Q: What does PBEsol give for tetragonal Ir2RhPt in P4mm, no. 99?
A: The ρ(300 K) is 7.0 μΩ cm.

Task: estimate the PBEsol result for fcc Al (-0.75% biaxial strain in the (001) plane) (remark: doubtful: the k-mesh, or the interpolation on it, may be too coarse).
Answer: ρ(300 K) 2.3 μΩ cm
In the lab, unstrained Al (Fm-3m) shows a resistivity of 2.7 μΩ cm.

Task: estimate the PBEsol result for trigonal HfNbN in P3m1, no. 156 (on the lattice of HfMoN).
Answer: ρ(300 K) 26.6 μΩ cm

Task: estimate the PBEsol result for LuAuGe in P63mc (remark: doubtful).
Answer: ρ(300 K) 69.2 μΩ cm
Experiment gives it a resistivity of 90 μΩ cm (polycrystal, 300 K).

Q: What does r2SCAN give for rock-salt LaS (at 2 GPa)?
A: The ρ(300 K) is 16.5 μΩ cm.
Experimentally, LaS (Fm-3m) at ambient pressure has a resistivity of 25 μΩ cm (295 K).

Q: What does PBEsol give for C15 YIr2?
A: The ρ(300 K) is 73.4 μΩ cm.

Task: estimate the PBEsol result for AlB2-type YB2 (-0.75% biaxial strain in the (10-10) plane).
Answer: ρ(300 K) 12.6 μΩ cm
As measured, unstrained YB2 (P6/mmm) has a resistivity of 39 μΩ cm (300 K).

Task: estimate the PBEsol result for NbSiAs in P4/nmm (at 4 GPa).
Answer: ρ(300 K) 33.2 μΩ cm
Experimentally, NbSiAs (P4/nmm) at ambient pressure has a resistivity of 410 μΩ cm (300 K).

Task: estimate the PBEsol result for TiWN2 in P-6m2 (remark: doubtful).
Answer: ρ(300 K) 29.6 μΩ cm

Q: What does r2SCAN give for rock-salt YS (+2% uniaxial strain along [110])?
A: The ρ(300 K) is 26.6 μΩ cm.

Task: estimate the PBEsol result for CsCl-type RuAl (+1.6% uniaxial strain along [110]).
Answer: ρ(300 K) 7.0 μΩ cm
When unstrained RuAl (Pm-3m) is measured, the resistivity is 14.3 μΩ cm (polycrystal, 300 K, van der Pauw).

Task: estimate the r2SCAN result for 3R-CaSi2 in R-3m (at 4 GPa) (remark: doubtful).
Answer: ρ(300 K) 38.8 μΩ cm
Experimentally, CaSi2 (3-layer polytype, R-3m) at ambient pressure has a resistivity of 33.2 μΩ cm (polycrystal, 273 K).

Q: What does PBEsol give for δ-WC (+2.4% uniaxial strain along [0001])?
A: The ρ(300 K) is 11.5 μΩ cm.
In experiments on unstrained WC (P-6m2), the resistivity is 20 μΩ cm (298 K).

Task: estimate the PBEsol result for Hf2ZrC2N in P-3m1 (on the lattice of Hf2TaC2N).
Answer: ρ(300 K) 8.7 μΩ cm

Task: estimate the PBEsol result for NiAs-type ScTe.
Answer: ρ(300 K) 48.0 μΩ cm

Task: estimate the PBEsol result for hexagonal TiNbAlC in P-6m2, no. 187.
Answer: ρ(300 K) 22.4 μΩ cm
Experiment gives TiNbAlC (P63/mmc) a resistivity of 78 μΩ cm (300 K).

Q: What does PBEsol give for L12 YPt3?
A: The ρ(300 K) is 14.2 μΩ cm.

Q: What does r2SCAN give for Li in Im-3m (-2.25% biaxial strain in the (111) plane)?
A: The ρ(300 K) is 10.3 μΩ cm.
Measurements on unstrained Li (Im-3m) find a resistivity of 8.55 μΩ cm (273 K, conductivity).

Task: estimate the PBEsol result for fluorite-type LuH2 in Fm-3m, no. 225.
Answer: ρ(300 K) 11.8 μΩ cm
In experiments on it, the resistivity is 9.3 μΩ cm (cubic fluorite, 295 K, four-probe resistivity).

Task: estimate the PBEsol result for tetragonal NiCoSi2 in P4/mmm, no. 123.
Answer: ρ(300 K) 34.9 μΩ cm

Task: estimate the r2SCAN result for CsCl-type PdCu.
Answer: ρ(300 K) 3.8 μΩ cm
Experiment gives it a resistivity of 5.48 μΩ cm (polycrystal, 295 K, resistometry).

Task: estimate the PBEsol result for orthorhombic TaMoN2 in Imm2, no. 44.
Answer: ρ(300 K) 21.0 μΩ cm

Q: What does PBEsol give for hexagonal Zr2RuC in P63/mmc, no. 194?
A: The ρ(300 K) is 63.3 μΩ cm.

Q: What does PBEsol give for rhombohedral Y2C in R-3m, no. 166?
A: The ρ(300 K) is 49.5 μΩ cm.
Measurements on it find a resistivity of 217 μΩ cm (polycrystal, 300 K).

Q: What does r2SCAN give for Nb2AlC MAX phase (at 6 GPa)?
A: The ρ(300 K) is 13.9 μΩ cm.
As measured, Nb2AlC (P63/mmc) at ambient pressure has a resistivity of 29.4 μΩ cm (ceramic).

Task: estimate the PBEsol result for tetragonal Hf2Au in I4/mmm, no. 139 (+1.6% biaxial strain in the (001) plane).
Answer: ρ(300 K) 35.2 μΩ cm

Task: estimate the PBEsol result for HfTaCN in P3m1.
Answer: ρ(300 K) 23.0 μΩ cm

Task: estimate the r2SCAN result for 3C-Ag.
Answer: ρ(300 K) 1.8 μΩ cm
Experimentally, Ag (Fm-3m) has a resistivity of 1.587 μΩ cm (polycrystal, 293 K, handbook value).

Task: estimate the r2SCAN result for cubic PtSn2 in Fm-3m, no. 225 (on the lattice of PtAl2).
Answer: ρ(300 K) 12.5 μΩ cm

Q: What does PBEsol give for shandite-type Ni3Sn2S2 in R-3m, no. 166?
A: The ρ(300 K) is 42.7 μΩ cm.
Measurements on it find a resistivity of 40 μΩ cm (polycrystal, 98% dense, 300 K, Linseis LSR3-800).

Task: estimate the PBEsol result for L12 HfRh3 (-3.6% biaxial strain in the (001) plane).
Answer: ρ(300 K) 10.5 μΩ cm

Q: What does r2SCAN give for cubic LuIn3 in Pm-3m, no. 221?
A: The ρ(300 K) is 12.3 μΩ cm.
Experimentally, it has a resistivity of 13.6 μΩ cm (AuCu3 type, single crystal, 300 K, four-probe dc).